Benchmark for ThIr5 (P6/mmm)

Volume
- calculated, r2SCAN meta-GGA: 17.62 Å³/atom
- calculated, MACE-MPA-0 (machine-learned potential): 17.98 Å³/atom
- calculated, r²SCAN+rVV10: 17.45 Å³/atom
- calculated, DFT (PBEsol): 17.33 Å³/atom
- calculated, r²SCAN+SOC: 17.62 Å³/atom
- calculated, DFT (PBE): 17.9 Å³/atom
- calculated, PET-OMat-S (machine-learned potential): 17.92 Å³/atom
- experiment: 17.51 Å³/atom (diffraction)
- experiment: 17.61 Å³/atom (diffraction)

Band gap
- calculated, r2SCAN meta-GGA: 0.00 eV
- calculated, WC: 0.00 eV
- calculated, optB86b-vdW: 0.00 eV
- calculated, r²SCAN+SOC: 0.00 eV
- calculated, DFT (PBE): 0.00 eV
- calculated, r²SCAN+rVV10: 0.00 eV
- calculated, DFT-LDA: 0.00 eV
- calculated, DFT (PBEsol): 0.00 eV
- experiment: 0 eV (D2_d, a metal, no gap)

Lattice constant c
- calculated, DFT (PBEsol): 4.321 Å
- calculated, r2SCAN meta-GGA: 4.349 Å
- experiment: 4.288 Å (diffraction)
- experiment: 4.286 Å (diffraction)
- experiment: 4.268 Å (diffraction)

Lattice constant a
- calculated, r2SCAN meta-GGA: 5.297 Å
- calculated, DFT (PBEsol): 5.272 Å
- experiment: 5.332 Å (diffraction)